Task: estimate the r2SCAN result for VFe4AlPb2 [R-3m].
Answer: crystal density 10.86 g/cm³, average nearest-neighbor distance ⟨d_NN⟩ 2.592 Å, a 4.248 Å, length of lattice vector c 21.01 Å and average Pb-site bond length (8 nearest neighbors) 2.610 Å

Q: What does PBEsol give for Au2SbAsS4 [No. 1] (remark: doubtful)?
A: The mean electronic dielectric constant ε_∞ is 10.60 and the static refractive index n(0) averaged over directions is 3.255.

Task: estimate the r²SCAN-L result for Ru2Al3 [No. 164].
Answer: calculated band gap E_g 0.0 eV

Q: What does PET-MAD-S 1.6 (machine-learned potential) give for B19 AuCd [No. 51]?
A: The cell volume per atom is 19 Å^3/atom.
When it is measured, the volume is 18.27 Å³/atom (diffraction).

Task: estimate the MACE-MPA-0 (machine-learned potential) result for LiSr2AgAs2 [No. 187] (remark: without LO-TO splitting).
Answer: highest-frequency Γ mode without LO–TO splitting 332 cm^-1

Q: What does PBEsol give for LaZr2Ir2 [No. 139] (fixed LaTa2Ir2 cell)?
A: The bulk resistivity at room temperature is 29 micro-ohm cm.

Q: What does r2SCAN give for Na3TaSe2S2 [No. 42]?
A: The crystal density is 3.266 g/cm³, the average nearest-neighbor distance ⟨d_NN⟩ is 2.498 Å, the a is 8.781 Å, the b is 9.124 Å, the length of lattice vector c is 11.98 Å and the mean nearest-neighbour distance of S is 2.275 Å.

Q: What does PET-MAD-S 1.6+D3(BJ) (machine-learned potential) give for CaSiAs2 [No. 122] (remark: without LO-TO splitting)?
A: The highest-frequency Γ mode without LO–TO splitting is 423 cm^-1.